2H-ZnS, started as wurtzite; PBE; V/N 20.2 Å^3/atom; vs measured: volume 19.81 Å³/atom (diffraction)